Calculated properties

Formula; Space group; System; Theory; Remark; Result; measured
rock-salt RbI; Fm-3m; -; DFT (PBE); -; volume 52.6 Å³/atom; volume 49.47 Å³/atom (diffraction)
cubic perovskite BaGeO₃; -; under 4 GPa; DFT (PBEsol); -; volume 11.7 Å³/atom; -
GaScO3; R-3c; on the lattice of InScO3; MACE-MPA-0 (machine-learned potential); -; lowest optical phonon at the zone centre (negative if imaginary) -25.98 cm⁻¹; -
B₂AsSb; P3m1; -; PET-MAD-S 1.6 (machine-learned potential); without LO-TO splitting; top optical phonon 692 cm-1; -
GeSi₆C₇; R3m; under 3 GPa; rev-vdW-DF2; -; change in volume -2.765 %; -
KMgSb; P4/nmm; -3% biaxial strain in the (001) plane; HSE06@PBE; -; theoretical band gap 1.83 eV; -
Mo₄S₇Se; P3m1; -1% equibiaxial strain in (0001); optB88-vdW; -; theoretical band gap 0.64 eV; -
W₃MoS₂Se₆; P3m1; [11-20] axis strained uniaxially by -2.4%; GFN1-xTB (tight binding); -; "hole mass (harmonic mean over directions) 0.871 m_e; energy relative to the unstrained cell 6.055 meV/atom; uniaxial stress, positive in tension -4.531 GPa"; -
1T-PtSe₂; -; [1-100] axis strained uniaxially by +1.2%; DFT-LDA; -; "density of states within about 0.2 eV of the Fermi level 0.252 states/eV per atom; energy relative to the unstrained cell 1.043 meV/atom; uniaxial stress, positive in tension 1.414 GPa"; -
MoSeTe; -; atomically thin sheet, under an in-plane biaxial strain of +4.8%; HSEsol; -; theoretical smallest direct gap 1.463 eV; -
InGaP₂; P3m1; -; HSE06 hybrid DFT; -; theoretical band gap 1.50 eV; Ga0.5In0.5P (alloy, F-43m): band gap 1.98 eV
rocksalt SrS; -; -; WC; without LO-TO splitting; top optical phonon 193 cm-1; zone-centre TO phonon 194 cm⁻¹ (NaCl type)